Volume: calculated and measured

### SrHo2CuO5 (Pnma)
| source | value | notes |
|---|---|---|
| r2SCAN | 13.03 Å³/atom | calculated |
| r2SCAN+U | 13.05 Å³/atom | calculated |
| measured | 13.27 Å³/atom | diffraction |

### ZrF4·3H2O (P-1)
| source | value | notes |
|---|---|---|
| r2SCAN+rVV10 | 8.91 Å³/atom | calculated |
| measured | 9.37 Å³/atom | diffraction |

### K3Ta3Si2O13 (P-62m)
| source | value | notes |
|---|---|---|
| HSE06 | 13.34 Å³/atom | calculated |
| r2SCAN+rVV10 | 13.15 Å³/atom | calculated |
| r2SCAN | 13.3 Å³/atom | calculated |
| measured | 13.34 Å³/atom | diffraction |

### BaTi6O13 (P-1)
| source | value | notes |
|---|---|---|
| HSE06 | 11.46 Å³/atom | calculated |
| r2SCAN | 11.51 Å³/atom | calculated |
| r2SCANh | 11.42 Å³/atom | calculated |
| r2SCAN+U | 11.55 Å³/atom | calculated |
| measured | 11.44 Å³/atom | diffraction |

### CoIn2 (Fddd)
| source | value | notes |
|---|---|---|
| HSE06 | 17.91 Å³/atom | calculated |
| PBE | 18.69 Å³/atom | calculated |
| r2SCAN | 18.48 Å³/atom | calculated |
| HISS | 17.57 Å³/atom | calculated |
| MACE-MPA-0 (machine-learned potential) | 18.43 Å³/atom | calculated |
| HSE12s | 17.79 Å³/atom | calculated |
| r2SCAN+rVV10 | 17.77 Å³/atom | calculated |
| PBEsol | 17.66 Å³/atom | calculated |
| measured | 18.46 Å³/atom | diffraction |

### orthorhombic URe2
| source | value | notes |
|---|---|---|
| r2SCAN | 17.88 Å³/atom | calculated |
| MACE-MPA-0 (machine-learned potential) | 18.14 Å³/atom | calculated |
| PET-OMat-S (machine-learned potential) | 18.16 Å³/atom | calculated |
| PBEsol | 17.55 Å³/atom | calculated |
| PBE | 18.13 Å³/atom | calculated |
| LDA | 17.26 Å³/atom | calculated |
| measured | 18.12 Å³/atom | diffraction |

### K2PdF6 (P-3m1)
| source | value | notes |
|---|---|---|
| r2SCAN | 14.48 Å³/atom | calculated |
| r2SCAN+D3(BJ) | 14.16 Å³/atom | calculated |
| HSE06 | 15.26 Å³/atom | calculated |
| r2SCANh | 14.38 Å³/atom | calculated |
| SevenNet-l3i5 (machine-learned potential) | 15.75 Å³/atom | calculated |
| PBEsol | 14.72 Å³/atom | calculated |
| vdW-DF2 | 15.47 Å³/atom | calculated |
| BLYP | 16.28 Å³/atom | calculated |
| measured | 14.68 Å³/atom | diffraction |

### epsilon-FeO(OH) (Pmn21)
| source | value | notes |
|---|---|---|
| r2SCAN+rVV10 | 8.15 Å³/atom | calculated |
| SevenNet-0 (machine-learned potential) | 8.607 Å³/atom | calculated |
| HSE06 | 8.3 Å³/atom | calculated |
| PBE | 8.43 Å³/atom | calculated |
| r2SCAN | 8.27 Å³/atom | calculated |
| r2SCAN+U | 8.33 Å³/atom | calculated |
| r2SCAN+U+rVV10 | 8.23 Å³/atom | calculated |
| SevenNet-l3i5 (machine-learned potential) | 8.636 Å³/atom | calculated |
| measured | 8.19 Å³/atom | diffraction |

### perovskite KMgF3
| source | value | notes |
|---|---|---|
| r2SCAN | 12.53 Å³/atom | calculated |
| PBEsol | 12.68 Å³/atom | calculated |
| PBE | 13.3 Å³/atom | calculated |
| LDA | 11.94 Å³/atom | calculated |
| TPSS | 13.01 Å³/atom | calculated |
| PET-OMat-S (machine-learned potential) | 13.31 Å³/atom | calculated |
| PBE0 | 12.84 Å³/atom | calculated |
| HSE06 | 12.85 Å³/atom | calculated |
| measured | 12.67 Å³/atom | diffraction |
| measured | 12.70 Å³/atom | diffraction |

### C5H5N3O4 (P21/c)
| source | value | notes |
|---|---|---|
| r2SCAN+rVV10 | 9.03 Å³/atom | calculated |
| measured | 9.96 Å³/atom | 295 K, diffraction |

### In3S4 (Fd-3m)
| source | value | notes |
|---|---|---|
| rMS-RPBEl | 24.89 Å³/atom | calculated |
| r2SCAN | 24.1 Å³/atom | calculated |
| r2SCAN+rVV10 | 23.77 Å³/atom | calculated |
| PBEsol | 23.71 Å³/atom | calculated |
| HSE06 | 24.07 Å³/atom | calculated |
| PET-OMat-S (machine-learned potential) | 24.9 Å³/atom | calculated |
| SevenNet-0 (machine-learned potential) | 25.32 Å³/atom | calculated |
| LDA | 23.1 Å³/atom | calculated |
| measured | 22.02 Å³/atom | diffraction |

### CeTe (Fm-3m)
| source | value | notes |
|---|---|---|
| r2SCAN+rVV10 | 32.87 Å³/atom | calculated |
| SevenNet-0 (machine-learned potential) | 32.38 Å³/atom | calculated |
| PBEsol | 30.26 Å³/atom | calculated |
| PW91 | 32.15 Å³/atom | calculated |
| PBE | 32.4 Å³/atom | calculated |
| CHGNet 0.3.0 (machine-learned potential) | 32.15 Å³/atom | calculated |
| r2SCAN | 33.47 Å³/atom | calculated |
| MACE-MPA-0 (machine-learned potential) | 32.18 Å³/atom | calculated |
| measured | 31.95 Å³/atom | diffraction |

### Ba2In2Se5 (Pbca)
| source | value | notes |
|---|---|---|
| r2SCAN | 31.59 Å³/atom | calculated |
| PBE | 32.28 Å³/atom | calculated |
| HSE06 | 31.69 Å³/atom | calculated |
| PBE0 | 31.62 Å³/atom | calculated |
| LDA | 28.9 Å³/atom | calculated |
| PBE+D3 | 30.4 Å³/atom | calculated |
| BEEF-vdW | 32.9 Å³/atom | calculated |
| PBEsol | 30.06 Å³/atom | calculated |
| measured | 30.57 Å³/atom | diffraction |

### CsYbP2O7 (P21/c)
| source | value | notes |
|---|---|---|
| r2SCAN | 16.42 Å³/atom | calculated |
| measured | 16.20 Å³/atom | diffraction |

### KLi3PbO4 (P-1)
| source | value | notes |
|---|---|---|
| r2SCAN | 12.29 Å³/atom | calculated |
| MACE-MPA-0 (machine-learned potential) | 12.92 Å³/atom | calculated |
| PBE | 12.84 Å³/atom | calculated |
| PBEsol | 12.29 Å³/atom | calculated |
| r2SCAN+rVV10 | 12.11 Å³/atom | calculated |
| measured | 12.34 Å³/atom | diffraction |

### jarlite-type Na2Sr7Al6F34
| source | value | notes |
|---|---|---|
| r2SCAN | 12.56 Å³/atom | calculated |
| measured | 12.63 Å³/atom | diffraction |